| Compound | Space group | Functional | Volume [Å³ per atom] | measured |
|---|---|---|---|---|
| YFe2Si2 | I4/mmm | DFT-PBEsol | 14 | - |
| Ti5Ga3 | P6_3/mcm | DFT (r2SCAN) | 16 | volume = 16.55 Å³/atom (diffraction) |
| BaFe12O19 | P63/mmc | r2SCAN+U | 11 | volume = 10.75 Å³/atom (diffraction) |
| Li2CaI4 | P4122 | r2SCAN+rVV10 | 34 | - |
| Pt2HfSi | Cmcm | DFT (r2SCAN) | 16 | - |
| SrPd2P2 | P4/mmm | DFT (r2SCAN) | 18 | SrPd2P2 (I4/mmm): volume = 17.48 Å³/atom (diffraction) |
| zinc-blende InAs | F-43m | r2SCAN+rVV10 | 28 | volume = 27.79 Å³/atom (diffraction) |
| Tc2Fe4Ga2C | P4/mmm | DFT (r2SCAN) | 12 | - |
| HfCoGe | Pnma | DFT (r2SCAN) | 15 | - |
| CuV2O6 | P-1 | DFT (r2SCAN) | 12 | - |
| Ho4InSe2 | Cmcm | r2SCAN+rVV10 | 26 | - |
| CsAlO2 | Fd-3m | DFT (r2SCAN) | 17 | volume = 16.60 Å³/atom (diffraction) |